{"compound": "hexagonal cadmium telluride", "system": "(112̄0) surface, 9.2-Å-thick slab", "method": "HSE06@PBE", "theoretical direct band gap [eV]": 2.353, "experiment": "CdTe (P63mc): band gap = 1.47 eV (film, UV-Vis absorption)"}
{"compound": "Cd5S2SeTe2", "space_group": "Cm", "system": "P substituting for S (site 2 of 2), 1 in 6", "method": "PET-OMat-S (machine-learned potential)", "energy of substitution [eV]": 1.56}
{"compound": "alpha-zirconium", "space_group": "P6₃/mmc", "system": "(101̄0) surface, 11.0-Å-thick slab", "method": "PET-OMAD-S (machine-learned potential)", "E_surf [J/m²]": 1.70, "experiment": "Zr (α (hcp), P63/mmc): mean surface energy = 1.9 J/m²"}
{"compound": "In6Se3Te2S", "system": "sheet", "method": "revPBE", "remark": "doubtful", "IP [eV]": 5.63}
{"compound": "C₂HfZr", "space_group": "P4/mmm", "method": "RPBE", "mean density of states in a window of roughly ±0.4 eV centred on EF [states/eV per atom]": 0.153}
{"compound": "delafossite copper gallium oxide", "system": "(112̄0) surface, 8.9-Å-thick slab", "method": "optB88-vdW", "IP [eV]": 4.94}
{"compound": "Hf₂Se₃Te₃Zr", "space_group": "Cm", "system": "2D sheet, 2L", "method": "PBE+D3(BJ)", "WF [eV]": 4.89}
{"compound": "Al₂CoNi₂Ti", "space_group": "Amm2", "system": "(010) surface, 8.3-Å-thick slab", "method": "GGA-PBEsol", "E_surf [J/m²]": 1.86}
{"compound": "MgZnSiGeO6", "space_group": "R3", "system": "Cd substituting for Mg, 1 in 4", "method": "GGA-PBE", "lattice parameter a [Å]": 4.938, "lattice parameter c [Å]": 14.10, "average of the 6 shortest interatomic distances from the doping site [Å]": 2.265, "volume change per atom [%]": 2.585}
{"compound": "B20 nickel monosilicide", "system": "Al_Ni, x_Al = 6.25%", "method": "LDA", "mean density of states in a window of roughly ±0.4 eV centred on EF [states/eV per atom]": 0.401}
{"compound": "zinc-blende BP", "space_group": "F-43m", "system": "(110) surface, 20.8 Å film", "method": "GGA-PBEsol", "IP [eV]": 5.47}
{"compound": "In2PBr", "space_group": "Pmn21", "method": "PET-OMat-S+D3(BJ) (machine-learned potential)", "G_Hill [GPa]": 11.46, "E_VRH [GPa]": 28.49, "Hill-averaged Poisson ratio": 0.243}
{"compound": "Ru2Ni", "space_group": "P-3m1", "method": "AM05", "mean density of states in a window of roughly ±0.2 eV centred on EF [states/eV per atom]": 1.393, "mean Fermi speed [10⁵ m/s]": 3.641}
{"compound": "hcp cobalt", "system": "(0001) surface, 6.0-Å-thick slab", "method": "LDA", "net magnetic moment μ [μ_B/atom]": 1.62}
{"compound": "AlH₄Th₂", "space_group": "I4/mcm", "system": "neutral V_H, 42-atom simulation cell", "method": "r²SCAN", "maximum host-atom displacement [Å]": 0.167}
{"compound": "CKNS", "space_group": "Pbcm", "system": "(010) surface, 9.9-Å-thick slab", "method": "r2SCAN+rVV10", "E_surf [J/m²]": 0.30}
{"compound": "half-Heusler IrMnSb", "space_group": "F-43m", "system": "neutral Ir-on-Mn antisite, 24-atom cell, from the pure elements", "method": "RPBE", "remark": "doubtful: it includes the strain energy of another functional's geometry", "defect formation energy [eV]": 1.15}
{"compound": "AsIn₄O₁₀P", "space_group": "P1", "system": "neutral V_In (site 4 of 4), 32-atom simulation cell", "method": "r2SCAN+D4", "theoretical largest gap near EF [eV]": 0.712, "theoretical gap between the highest occupied and lowest unoccupied levels [eV]": 0.220}
{"compound": "Pb3BrI5", "space_group": "P3m1", "method": "rVV10", "lattice parameter a [Å]": 4.584, "lattice parameter c [Å]": 20.64}
{"compound": "Al₃As₂Sb", "space_group": "Imm2", "system": "Sn_Sb, substitution level 1/5", "method": "AM05", "remark": "doubtful: it includes the strain energy of another functional's geometry", "energy of substitution [eV]": 1.27}
{"compound": "AsGeSe", "space_group": "Pnna", "system": "2D sheet, 2L", "method": "r²SCAN", "IP [eV]": 5.89}
{"compound": "GeSi₃", "space_group": "Cmcm", "system": "neutral Si_Ge, 32-atom simulation cell", "method": "GGA-PBEsol", "mean outward relaxation of the nearest neighbours around the defect [Å]": -0.037, "maximum host-atom displacement [Å]": 0.038}
{"compound": "δ-AuSn", "space_group": "P63/mmc", "system": "(10-10) surface, 18.8 Å film", "method": "LDA", "remark": "doubtful: it includes the strain energy of another functional's geometry", "E_surf [J/m²]": 0.88}
{"compound": "alpha-diplatinum silicide", "system": "(100) surface, 7.9-Å-thick slab", "method": "LDA", "remark": "doubtful: it includes the strain energy of another functional's geometry", "E_surf [J/m²]": 2.02}
{"compound": "Al4PAs3", "space_group": "Cm", "system": "(010) surface, 9.9 Å film", "method": "r²SCAN", "IP [eV]": 5.78}
{"compound": "GeO₄Sn", "space_group": "Pnc2", "method": "GGA-PBEsol", "ρ [g/cm^3]": 6.668, "mean nearest-neighbour (NN) spacing [Å]": 1.898, "lattice parameter a [Å]": 5.016, "length of lattice vector b [Å]": 4.567, "lattice parameter c [Å]": 5.551, "mean Sn–neighbor distance (6 nearest neighbors) [Å]": 2.056}
{"compound": "HfZrO4", "space_group": "Pc", "system": "neutral O vacancy (site 2 of 4), 24-atom cell", "method": "GGA-PBE", "mean outward relaxation of the nearest neighbours around the defect [Å]": 0.002, "maximum host-atom displacement [Å]": 0.064}
{"compound": "LaAg2", "space_group": "Imma", "system": "(110) surface, 10.0 Å film", "method": "r2SCAN+SOC", "WF [eV]": 3.26}
{"compound": "ZrTi2O", "space_group": "Cmmm", "system": "neutral Ti vacancy, 32-atom cell, from the pure elements", "method": "r²SCAN", "remark": "doubtful: it includes the strain energy of another functional's geometry", "defect formation energy [eV]": 2.12}
{"compound": "Fe2CoNi", "space_group": "P4/mmm", "system": "(110) surface, 8.2 Å film", "method": "GGA-PBE", "remark": "doubtful", "spin polarization around the Fermi energy [%]": -65.31}
{"compound": "Cs5KTe2H2", "space_group": "I4/mmm", "method": "PBE+D3(BJ)", "hole conductivity effective mass (directional harmonic mean) [mₑ]": 0.592, "G_Hill [GPa]": 10.21, "E_VRH [GPa]": 24.31, "ω_max(Γ) of the simulation cell [cm^-1]": 776.4, "Hill-averaged Poisson ratio": 0.191, "polycrystalline longitudinal sound velocity [km s⁻¹]": 2.563}
{"compound": "lonsdaleite (carbon)", "system": "(101̄1) surface, 8.7 Å layer with hydrogen surface passivation", "method": "PBE+D3", "remark": "doubtful: it includes the strain energy of another functional's geometry", "E_surf with the bulk solid and H₂ molecules as reference states [J/m²]": -0.887}